| Formula | Symmetry | Case | Functional | Remark | Result | lab value |
|---|---|---|---|---|---|---|
| manganese monoboride | I41/amd | - | DFT (r2SCAN) | - | net spin moment 1.05 μB per atom | MnB (Pnma): saturation moment per atom = 0.96 μB (extrapolated to 0 K) |
| WHfS4 | Cmm2 | - | rev-vdW-DF2 | - | cell volume per atom 19.9 Å³ per atom | - |
| Sc8FeRuCo2 | P422 | superlattice with 1/1 periodicity | DFT-PBEsol | - | cell volume per atom 18.2 Å³ per atom | - |
| CsZnAs | P63/mmc | - | SCAN+rVV10 | - | directionally averaged hole effective mass (harmonic mean) 0.116 m_e | - |
| Ca2PtRhSi2 | P-4m2 | superlattice with 1/1 periodicity | DFT (r2SCAN) | - | density 6.067 g/cm³; mean nearest-neighbour distance 2.651 Å; a-axis lattice constant 4.048 Å; length of lattice vector c 7.255 Å; mean interatomic distance between rhodium and its 4 nearest neighbouring atoms 2.458 Å; mean interatomic distance between platinum and its 4 nearest neighbouring atoms 2.458 Å | - |
| SiP | - | sheet, two layers, turned 180°, P over Si | DFT (r2SCAN) | - | CBM depth below vacuum 4.53 eV | - |
| In2Au4BiSb | Amm2 | 2 + 2 superlattice | DFT-PBEsol | - | cell volume per atom 21.7 Å³ per atom | - |
| CsRbCd2SbBi | Pmm2 | superlattice with 1/1 periodicity | OFR2 | doubtful: the k-mesh, or the interpolation on it, may be too coarse | N(E) within ~0.4 eV of E_F 0.133 states/eV per atom | - |
| IrPtSi2 | Pmc21 | superlattice with 3/3 periodicity | hybrid DFT (HSE06) | - | theoretical band-gap energy 0.00 eV | - |
| ordered GeHf0.5Zr0.5O3 | Pm | superlattice with 1/1 periodicity | DFT-PBEsol | - | ΔH_f -2.56 eV/atom | - |
| Cr2TiTe4 | C2/m | - | vdW-DF2 | - | N(E) within ~0.4 eV of E_F 0.532 states/eV per atom; DOS spin polarization near E_F 41.72 %; maximum spin magnetic moment on a single atom 3.216 μ_B | - |
| CeCoGeH | P4/nmm | - | DFT (r2SCAN) | - | cell volume per atom 14.6 Å³ per atom | volume = 15.78 Å³/atom (diffraction) |